- RhMnTiHf, (110)-oriented film, about 9 Å thick, with Re for the outermost Mn: HISS calculated band gap Eg 0.0 eV
- BaHfAs2 (R-3m), (11-20) surface, 8.0 Å film: DFT-r2SCAN calculated band gap Eg 0.5 eV
- orthorhombic InY3S(100) (Cmcm), 3.9 Å film: DFT-HSE06 calculated band gap Eg 0.0 eV
- hexagonal Ru2SrO6(10-11) (P6_3/mcm), 4.1 Å film: DFT-HSE06 calculated band gap Eg 0.7 eV; vs measured: bulk Ru2SrO6 (P-31m): band gap 0.4 eV (single crystal, 10 K, Ru L3 RIXS)
- monoclinic ZrCu2Rb2S4(010) (C2/m), 7.6 Å film: MVS calculated band gap Eg 1.9 eV
- AgPd2Sc4, (0001)-oriented film, about 15 Å thick (on the ordered crystal's own axes): DFT-PBEsol calculated band gap Eg 0.0 eV
- monoclinic Ti2AlKO6(110) (C2/c), 13.5 Å film: DFT-HSE06 calculated band gap Eg 5.6 eV
- tetragonal CmCdO2 (P4/mmm): DFT-HSE06 (remark: doubtful) calculated band gap Eg 0.0 eV
- tetragonal Al2Rh3Fe(101) (P4/mmm), 5.6 Å film: DFT-HSE06 calculated band gap Eg 0.0 eV
- orthorhombic Ba2Si (Pnma): DFT-HSE06 calculated band gap Eg 0.3 eV
- triclinic V2CuO6(110) (P-1), 9.6 Å film: HISS calculated band gap Eg 4.1 eV
- BeHg3S4 (P-43m): sX-LDA calculated band gap Eg 1.0 eV
- trigonal SnAuPdSb (P3m1): DFT-HSE06 calculated band gap Eg 0.0 eV
- Zr2C, (001)-oriented film, about 9 Å thick, with Ti for the outermost Zr: DFT-PBEsol calculated band gap Eg 0.0 eV
- tetragonal In3NSb2 (I-4m2): OFR2 calculated band gap Eg 0.0 eV
- tetragonal SmLaN2 (P4/mmm): DFT-HSE06 (remark: doubtful: the run may have ended in a false, metastable or unconverged electronic or spin state) calculated band gap Eg 0.0 eV
- monoclinic NiRhY3(010) (P2_1/m), 7.9 Å film: HISS calculated band gap Eg 0.0 eV
- hexagonal Sc4GaC2Bi(11-20) (P-6m2), 5.0 Å film: DFT-HSE06 calculated band gap Eg 0.0 eV
- hexagonal Ag7Pt2 (P-62m): DFT-PBEsol calculated band gap Eg 0.0 eV
- tetragonal FeYGe(100) (I4/mmm), 4.0 Å film: PBEsol+DMFT calculated band gap Eg 0.0 eV
- monoclinic Ga2InTe2Se (Cm), isolated sheet, 2 layers: DFT-r2SCAN calculated band gap Eg 1.5 eV
- hexagonal ScKO2(11-20) (P6_3/mmc), 4.8 Å film: HSE12 calculated band gap Eg 3.6 eV
- CdCl2-type CdBr2 (R-3m), isolated sheet, 2 layers: HSE06@PBE calculated band gap Eg 4.2 eV; vs measured: bulk CdBr2 (R-3m): band gap 4.5 eV
- rhombohedral PdCo6 (R-3m): DFT-PBEsol calculated band gap Eg 0.0 eV
- trigonal Ni2CuV18P3 (P3): r2SCAN+rVV10 calculated band gap Eg 0.0 eV
- Ti2Ge, (10-10)-oriented film, about 12 Å thick, with W for the outermost Ti: HISS+SOC calculated band gap Eg 0.0 eV
- tetragonal CdNa2SiSe4(001) (I-42m), 9.9 Å film: HISS calculated band gap Eg 0.9 eV
- rhombohedral WMoBa6O12 (R-3): DD-RSH-CAM calculated band gap Eg 5.1 eV
- CdCo2F6 (P-31m), (11-20) surface, 10.3 Å film: DFT-r2SCAN calculated band gap Eg 1.8 eV
- Fe3Sn (P63/mmc), (10-10) surface, 4.6 Å film: DFT-r2SCAN calculated band gap Eg 0.0 eV
- YIrPtSi2 (P4/nmm), (100) surface, 6.1 Å film: r2SCAN+D3(BJ)-ATM calculated band gap Eg 0.0 eV
- Tc2P3 (C2/m), (100) surface, 15.3 Å film: DFT-HSE06 calculated band gap Eg 0.0 eV